Calculated properties

| Formula | Symmetry | System | Method | Shear elastic modulus [GPa] | E [GPa] | observed |
|---|---|---|---|---|---|---|
| V7Ta5B8 | Amm2, no. 38 | - | r2SCAN | 204 | 489 | - |
| PtLi2Si | F-43m, no. 216 | - | r2SCAN | 52 | 134 | - |
| CoMgSi | P4_122, no. 91 | ISPIN = 1 | r2SCAN | 59 | 153 | - |
| cubic Laves phase V2Zr | - | - | PBE | 8 | 24 | Young's modulus 54.5 GPa (resonant ultrasound spectroscopy) |
| lanthanum metaborate | P2_1, no. 4 | - | r2SCAN | 118 | 284 | - |
| KP2N3F2 | P31m, no. 157 | - | r2SCAN | 32 | 75 | - |
| CaSi2CN2 | Cc, no. 9 | - | r2SCAN | 80 | 209 | - |
| Th4C3 | Pm-3m | - | r2SCAN | 64 | 163 | - |
| ReTh2C3 | Immm, no. 71 | - | r2SCAN | 95 | 245 | - |
| Al2SiO2N2 | P2_1/m, no. 11 | - | PBE | 76 | 196 | - |
| Cr2SrO4 | P2_1/m, no. 11 | - | r²SCAN+rVV10 | 63 | 163 | - |
| BaAl2Si2 | I4/mmm | - | r2SCAN | 25 | 63 | - |
| ReTa | Fd-3m, no. 227 | - | r2SCAN | 131 | 343 | - |
| LiBeN | P63mc | - | r²SCAN+rVV10 | 90.6 | 217 | - |
| AgPtCs | P6_3/mmc, no. 194 | - | r2SCAN | 13 | 34 | - |
| Rh2YH6 | C2/m, no. 12 | - | r2SCAN | 23 | 64 | - |
| BAsO3 | Cc, no. 9 | - | r2SCAN | 11 | 27 | - |
| NiCuBeSi | P4/nmm | - | r2SCAN | 68 | 181 | - |
| CeNa2F6 | P321, no. 150 | - | r2SCAN | 26.3 | 69 | - |
| Os2BaKO6 | Fm-3m, no. 225 | - | r2SCAN | 103 | 265 | - |
| PtRhF6 | P-1 | - | r2SCAN | 26 | 68 | - |
| AcNpO4 | C2/c | - | r2SCAN | 49 | 125 | - |
| rutile-type silicon(IV) oxide | - | - | r2SCAN | 226.5 | 547 | shear modulus 220 GPa (stishovite, 298 K, Voigt-Reuss-Hill average), Young's modulus 536.16 GPa (stishovite, 298 K, isotropic aggregate average from single-crystal elastic constants) |
| monoclinic silver monoxide | - | - | r2SCAN | 20 | 55 | - |